Crystal	Symmetry	Case	Theory	Remark	Result	lab value
Ni5Sc	P6/mmm, hexagonal	(30-31) surface plane	r2SCAN meta-GGA	-	work function φ 4.18 eV	-
CMo3Zn2	P4132, cubic	-	r2SCAN meta-GGA	-	crystallographic density Dx 9.05 g/cm³; cohesion energy 4.65 eV/atom; electronic DOS g(EF) 0.261 per eV per atom	-
AsGaTe	Pnma, orthorhombic	-	the study of doping limits (r2SCAN+rVV10, against HSE06's band edges)	-	n-type doping limit below the CBM 0.00 eV; Fermi-level limit for hole doping, measured upward from the top of the valence band 0.14 eV; lesser of the p-type doping limit above EV and the n-type doping limit below EC 0.00 eV	-
Dy3Hg5Tl	P63/mcm, hexagonal	(10-10) surface plane	r2SCAN meta-GGA	-	non-dissociative H2 adsorption energy with the r2SCAN functional -0.24 eV	-
AsSb2Se2	C2/m, monoclinic	-	r2SCAN+rVV10	-	G-modulus 8 GPa; Young's modulus E 19 GPa	-
Br8Mg7O18Sb10	P-1, triclinic	-	r2SCAN+U+rVV10	-	barrier height for layer gliding 6.93 meV Å⁻²	-
Ca2Cl5Tl	Cmcm, orthorhombic	-	r2SCAN+rVV10	-	crystallographic density Dx 3.37 g/cm³; ΔE vs. competing phases 33 meV atom⁻¹; cohesion energy 4.04 eV/atom	-
Ag3AsSe3	R3c	-	r2SCAN+rVV10	-	V/N 22.9 Å³/atom	volume = 23.06 Å³/atom (diffraction)
CrO24Pb8Ti7	Pm-3m, cubic	-	HSE06 hybrid DFT	-	calculated bandgap 1.29 eV	-
CaLa2Ni6	P-3m1	interstitial He	r2SCAN meta-GGA	-	binding energy of an extra helium atom to the host lattice -2.51 eV; relaxation volume of one He interstitial 8.6 Å^3; net cell magnetic moment change ΔM for one added He atom 0.00 Bohr magnetons	-
K2TaNiSe4	C2/c	-	r2SCAN+rVV10	the magnetic order is undecided	net magnetization 0.12 μ_B/atom	-
HInSnSr	P3m1, trigonal	-	HSE06 hybrid DFT	-	calculated Eg^dir 1.21 eV	-